DFT results

Q: What does DFT (r2SCAN) give for wadsleyite-type Zn2SiO4?
A: The atomic volume is 10 Å³/atom.
Measurements on Zn2SiO4 (Imma) find a volume of 9.90 Å³/atom (diffraction).